Q: What does r2SCAN give for tetragonal SmSF in P4/nmm?
A: The average volume per atom is 17 A^3/atom.
Measurements on it find a volume of 17.18 Å³/atom (diffraction).

Q: What does r2SCAN give for trigonal Zn₂RuTm₃ in P3̄m1?
A: The average volume per atom is 20 A^3/atom.

Task: estimate the r2SCAN result for rhombohedral ScLuN₂ in R3̄m.
Answer: average volume per atom 12 A^3/atom

Q: What does r2SCAN give for orthorhombic BaSi₆N₈ in Imm2?
A: The average volume per atom is 12 A^3/atom.

Task: estimate the r2SCAN result for tetragonal Co₄Mn₃Si in I4/mmm.
Answer: average volume per atom 11 A^3/atom

Task: estimate the r2SCAN result for orthorhombic YBO₃ in Pnma.
Answer: average volume per atom 12 A^3/atom
Experimentally, YBO3 (Cmcm) has a volume of 10.89 Å³/atom (diffraction).

Q: What does r2SCAN give for hexagonal RhOs₃ in P6̄m2?
A: The average volume per atom is 14 A^3/atom.

Q: What does r2SCAN give for orthorhombic Mo₃NbB₄ in Amm2?
A: The average volume per atom is 11 A^3/atom.

Q: What does r2SCAN give for tetragonal GaZn₂AgS₄ in I4̄2m?
A: The average volume per atom is 20 A^3/atom.

Task: estimate the r2SCAN result for hexagonal Ir₃Y₅ in P6₃/mcm.
Answer: average volume per atom 23 A^3/atom

Q: What does r2SCAN give for tetragonal Ba₃Tl₂O₆ in I4/mmm?
A: The average volume per atom is 18 A^3/atom.

Task: estimate the r2SCAN result for Mg3Zn11 in Immm.
Answer: average volume per atom 16 A^3/atom

Task: estimate the r2SCAN result for PaN in Fm-3m.
Answer: average volume per atom 15 A^3/atom

Q: What does HSEsol give for chalcopyrite GaCuTe₂ in I4̄2d?
A: The average volume per atom is 27 A^3/atom.

Task: estimate the r2SCAN result for monoclinic InBiO₄ in P2₁/c.
Answer: average volume per atom 13 A^3/atom

Q: What does r²SCAN+rVV10 give for monoclinic SnAu₂Se₃ in Cc?
A: The average volume per atom is 26 A^3/atom.

Task: estimate the PBE0 result for orthorhombic MgSr₂₃Ba₈O₃₂ in Pmmm.
Answer: average volume per atom 18 A^3/atom

Task: estimate the HSE06 result for orthorhombic SmNdS₃ in Pnma.
Answer: average volume per atom 23 A^3/atom

Q: What does HSE06 give for monoclinic GaNaP in C2/m?
A: The average volume per atom is 21 A^3/atom.

Q: What does HSE06 give for rhombohedral Ta₄Sr₃O₁₂F₂ in R3̄m?
A: The average volume per atom is 14 A^3/atom.

Q: What does r²SCAN+U give for V2O5 in P-3m1?
A: The average volume per atom is 19 A^3/atom.
Experimentally, V2O5 (Pmmn) has a volume of 12.91 Å³/atom (diffraction).

Q: What does r²SCAN+rVV10 give for rhombohedral InYSe₂ in R3̄m?
A: The average volume per atom is 28 A^3/atom.

Q: What does r2SCAN give for Er2Ni21B6 in Fm-3m?
A: The average volume per atom is 10 A^3/atom.

Task: estimate the r2SCAN result for monoclinic AgGe₂As₃ in Cc.
Answer: average volume per atom 24 A^3/atom